1. Na2Cu2Mn3O10 (C2/m, no. 12): HSE06 hybrid DFT HSE06 band gap 2.56 eV
2. potassium nitrate (KNO3) (P4bm, no. 100): DFT (PBE) mean atomic volume 15 Å³/atom; vs experiment: KNO3 (R3m): volume = 15.53 Å³/atom (298 K, diffraction)
3. SrGeN2 (P21/c, no. 14): DFT (PBE) mean atomic volume 16 Å³/atom
4. CsTlY2Te4 (P63/mmc, no. 194): r2SCAN+rVV10 mean atomic volume 36 Å³/atom
5. CaFe2AsP (P4/mmm, no. 123): DFT (PBEsol) net magnetization 0.0 μB/atom
6. ScAlGe (Cmcm): r2SCAN meta-GGA volumetric mass density 4.48 g/cc, formation energy with respect to competing phases -25 meV per atom, atomization energy per atom 4.47 eV atom⁻¹, density of states at the Fermi level 0.31 per eV per atom
7. BiHgO2Br (Pbcn, no. 60): r2SCAN+D4 volumetric mass density 8.53 g/cc, formation energy with respect to competing phases 31 meV per atom
8. Pb6Mg2Ge11O30 (P3, no. 143): r2SCAN+rVV10 volumetric mass density 6.81 g/cc
9. Na5LiO3 (C2/m, no. 12): DFT (PBE) volumetric mass density 2.31 g/cc, formation energy with respect to competing phases 47 meV per atom, atomization energy per atom 3.08 eV atom⁻¹
10. Ni4O5 (P-3m1, no. 164): r2SCAN meta-GGA maximum local magnetic moment 1.55 μB, μ_0M 0.00 T, magnitude of the spin polarisation of the Fermi-level density of states 0.0 %, ferromagnetic stabilization energy relative to the lowest competing magnetic order -68.6 meV per magnetic atom
11. ScVC2 (P-6m2, no. 187): r2SCAN meta-GGA net magnetization 0.0 μB/atom
12. ScZrGe (Pnma, no. 62): r2SCAN meta-GGA volumetric mass density 5.49 g/cc, formation energy with respect to competing phases 132 meV per atom, atomization energy per atom 5.21 eV atom⁻¹, density of states at the Fermi level 0.64 per eV per atom
13. NO (Cmcm): r2SCAN+D4 mean atomic volume 16 Å³/atom
14. antiperovskite Sc3InC (Pm-3m, no. 221): r2SCAN+rVV10 net magnetization 0.0 μB/atom
15. CaCd2AsP (P-3m1, no. 164): HSEsol mean atomic volume 23 Å³/atom
16. Zr6FeAl2 (P-62m), no spin: r2SCAN meta-GGA volumetric mass density 6.02 g/cc, atomization energy per atom 5.37 eV atom⁻¹, density of states at the Fermi level 1.175 per eV per atom
17. PdGeF8 (Imm2, no. 44): DFT (PBE) mean atomic volume 13 Å³/atom
18. O3-NaCrO2 (R-3m): r2SCAN meta-GGA maximum local magnetic moment 2.41 μB, μ_0M 0.00 T, ferromagnetic stabilization energy relative to the lowest competing magnetic order -31.9 meV per magnetic atom
19. Cs2AgNiF6 (Cmmm): r2SCAN+U calculated E_g^dir 0.53 eV
20. B2H5Cl (P21, no. 4): r2SCAN+D4 mean atomic volume 13 Å³/atom
21. Bi3CoRu3O13 (Cm, no. 8): r2SCAN meta-GGA net magnetization 0.1 μB/atom
22. Mn2Co4SnSb (P4/mmm): DFT (PBE) net magnetization 1.4 μB/atom; vs experiment: Co2MnSn0.5Sb0.5 (alloy, Fm-3m): saturation moment per atom = 1.315 μB (5 K, SQUID)
23. NaMgGaF6 (R3, no. 146): r2SCAN+U volumetric mass density 3.52 g/cc
24. TiTaNb5Mo (R3m, no. 160): r2SCAN+rVV10 volumetric mass density 9.44 g/cc, atomization energy per atom 6.68 eV atom⁻¹, density of states at the Fermi level 0.94 per eV per atom
25. Rb2NiMnCl6 (P4/mmm, no. 123): r2SCAN+U net magnetization 0.0 μB/atom
26. Li3ZnInSi2 (Pmm2, no. 25): r2SCAN+rVV10 formation energy per atom -0.2 eV atom⁻¹
27. Lu2Fe17 (R-3m): r2SCAN meta-GGA maximum local magnetic moment 2.89 μB, μ_0M 1.96 T, magnitude of the spin polarisation of the Fermi-level density of states 44 %, ferromagnetic stabilization energy relative to the lowest competing magnetic order 150 meV per magnetic atom; vs experiment: Lu2Fe17 (Th2Ni17 type, P63/mmc): saturation magnetisation = 1.6 T (4.2 K)
28. CaCd2 (P63/mmc): r2SCAN meta-GGA mean atomic volume 25 Å³/atom
29. KCr3V2S8 (C2/m, no. 12): HSE06 hybrid DFT HSE06 band gap 1.45 eV
30. SrLu2PtO5 (P4/mbm, no. 127): r2SCAN+rVV10 net magnetization 0.0 μB/atom
31. KMn3O6 (Cmcm, no. 63): r2SCAN+U net magnetization 0.0 μB/atom
32. Li2Ga2Se3S (P21, no. 4): DFT (PBE) volumetric mass density 3.78 g/cc, formation energy with respect to competing phases 7 meV per atom, atomization energy per atom 3.37 eV atom⁻¹